First-principles data

crystal; symmetry; case; theory; remark; result; experimental value
MgSnO2; Imma; at 2 GPa; PBE+D3(BJ); -; "longest distance from Mg to its first shell of neighbours 1.997 Å; change in volume -5.117 %"; -
ordered Mg0.5Zn0.5O; P3m1; +1% isotropic strain within the (10-10) plane; PBE; -; volume 12.4 Å³ per atom; -
ordered K0.5Li0.5NbO3; R3m; -; r²SCAN; -; volume 15.6 Å³ per atom; -
Dy2CrGe2; C2/m; -; PBE; -; "lattice constant a 11.02 Å; lattice constant b 4.238 Å; lattice constant c 10.22 Å; β of the conventional cell 118.1 °"; -
ordered Sc0.5Al0.5N; P3m1; at 5 GPa; PBE; -; volume 12.2 Å³ per atom; -
MoAs (molybdenum monoarsenide); I41md; -; PBEsol; -; "lattice constant a 3.328 Å; lattice constant c 11.49 Å; density 8.919 g/cm³; mean distance to the nearest neighbour 2.537 Å"; -
magnesium metasilicate ilmenite; -; -; PBEsol; without LO-TO splitting; highest zone-center phonon 773 cm⁻¹; highest zone-centre phonon 802 cm⁻¹ (powder, 293 K, Raman spectroscopy)
Zr2Ge2SO; P4mm; -; r²SCAN; -; volume 16.2 Å³ per atom; -
hexagonal indium nitride; -; -; PBE; -; volume 16.1 Å³ per atom; volume 15.39 Å³/atom (diffraction)
Heusler Rh2CuSn; Fm-3m; +3.6% biaxial strain in the (001) plane; MACE-MPA-0 (machine-learned potential); without LO-TO splitting; highest zone-center phonon 176 cm⁻¹; -
SnBrI; -; nanosheet; PBE; without LO-TO splitting; highest zone-center phonon 149 cm⁻¹; -
Pt3S3Te2Se; -; sheet, +2% biaxial strain in its plane; PBE; -; "mean distance to the nearest neighbour 2.522 Å; height between the outermost atoms 2.575 Å; shortest distance from S to its first shell of neighbours 2.487 Å; longest distance from S to its first shell of neighbours 2.503 Å"; -
TaC (tantalum carbide); P-6m2; cell parameters taken from TaN; PBEsol; -; "density of states within about 0.2 eV of the Fermi level 0.714 states/eV per atom; mean Fermi velocity 4.190 10⁵ m/s; shear modulus (Hill average) 170.3 GPa; Young's modulus (Hill average) 446.5 GPa; elastic constant C11 651.2 GPa; elastic constant C12 280.3 GPa"; unstrained TaC (Fm-3m): shear modulus 216 GPa (room-temperature experiment of Brown et al. 1966), Young's modulus 560 GPa
ZrCSi2Te8; P3m1; -; PBE+D3(BJ); -; formation energy 0.69 eV per atom; -
HfO2 (hafnium oxide); P6422; at 1 GPa; PBE; doubtful: the cell's symmetry or starting geometry may have kept it from a lower structure; change in volume -1.393 %; -
ordered Mg0.5Hg1.5GeSe4; C2; +0.8% isotropic strain within the (001) plane; AM05; -; computed smallest direct gap 0.451 eV; -
CsNaTe; P4/nmm; on the lattice of CsNaSe; PBE0@PBE; -; computed band gap 3.81 eV; -
TaNbAs2O10; Pm; -; r²SCAN; -; "density 5.555 g/cm³; mean distance to the nearest neighbour 1.797 Å; lattice constant a 3.816 Å; lattice constant b 3.691 Å; lattice constant c 12.38 Å; β of the conventional cell 90.05 °"; -
WNb3S8; P-6m2; -1% isotropic strain within the (0001) plane; PBE+D3(BJ); -; "lattice constant a 3.230 Å; lattice constant c 23.97 Å; density 5.513 g/cm³; mean distance to the nearest neighbour 2.443 Å; shortest distance from S to its first shell of neighbours 2.422 Å; longest distance from S to its first shell of neighbours 2.452 Å"; -
Pb4Ti2Sb2O13; Imm2; +1.5% isotropic strain within the (100) plane; LDA; -; electron effective mass 0.30 electron masses; -
Pb2SeSO6; Pm; -; SCAN; -; formation energy -1.34 eV per atom; -
Pd5NiGe3; Amm2; +3.6% uniaxial strain along [010], other dimensions held; PBE; -; density of states within about 0.2 eV of the Fermi level 0.245 states/eV per atom; -
NbZrCN; P4/mmm; -; PBEsol; -; volume 11.4 Å³ per atom; -
tetragonal lead titanate; -; at 5 GPa; PBE0; -; computed band gap 3.45 eV; -